Formula; Symmetry; Method; V/N [Å³/atom]; observed
orthorhombic CdZn₂Li₃Rb₃S₆; F222, orthorhombic; HSE06 hybrid DFT; 22.9; -
orthorhombic Hg₃ZnPd₄La₂; C222, orthorhombic; GGA-PBEsol; 20.9; -
trigonal GaHgTeI; P3m1, trigonal; rVV10; 34.4; -
K2CdGeSe4; I-4; r²SCAN+rVV10; 29.8; -
rhombohedral AlIn₂ScN₄; R3m, rhombohedral; GGA-PBEsol; 11.1; -
rhombohedral TiKS₂; R3m, rhombohedral; PET-OMAD-S (machine-learned potential); 19.8; -
trigonal WNb₂ZrN₄; P3m1, trigonal; r2SCAN meta-GGA; 10.8; -
rocksalt plutonium monoantimonide; -; GGA-PBEsol; 29.2; volume = 30.15 Å³/atom (diffraction)